DFT results

Calculations on LiF (Fm-3m, No. 225) with PBEsol yield a κl,avg (300 K) of 13.46 W/(m K) and an orientation-averaged phonon thermal conductivity at 300 K for isotopically pure material of 13.55 W/(m K). Experiment gives it a thermal conductivity of 11 W/(m K).
Calculations on SrHgO2 (R-3m, No. 166) (+0.75% biaxial strain in the (0001) plane) with PBEsol yield an arithmetic mean of the Voigt and Reuss shear moduli of 15.67 GPa, an E_VRH of 43.24 GPa, an elastic stiffness coefficient c11 of 75.89 GPa, an elastic stiffness coefficient c12 of 31.67 GPa and an elastic stiffness coefficient c13 of 48.29 GPa.
Calculations on rhombohedral NaN3 (at 1.5 GPa) with r2SCAN yield an atomic volume of 13.5 Å^3/atom.
With PBE, we obtain for ordered Zn0.25Cd0.75O (Pm-3m, No. 221) (remark: doubtful) an electronic density of states near the Fermi level (within about 0.4 eV) of 0.048 states/eV per atom.
Calculations on B2 HfRu (Pm-3m) with LDA yield an elastic stiffness coefficient c44 of 85.36 GPa, a Poisson's ratio (Voigt–Reuss–Hill average) of 0.300, a longitudinal sound speed in the polycrystalline material of 5.044 km s⁻¹, a S-wave velocity of the polycrystalline material of 2.693 km s⁻¹ and a θD from the mean sound velocity of 354.7 K.
With r2SCAN, we obtain for rock-salt ScP (Fm-3m, No. 225) an electron-phonon coupling strength λ of 0.107 and an electron mean free path at 300 K of 32.46 nm.
With PBEsol, we obtain for AgAl3 (I4/mmm, No. 139) (on the lattice of CuAl3) an electronic density of states near the Fermi level (within about 0.2 eV) of 0.320 states/eV per atom and a ⟨vF⟩ of 12.90 10⁵ m/s.
With revTPSS, we obtain for Ba (Im-3m) (at 6 GPa) an atomic volume of 40.3 Å^3/atom. Measurements on Ba (Im-3m) at ambient pressure find a volume of 63.44 Å³/atom (300 K, diffraction).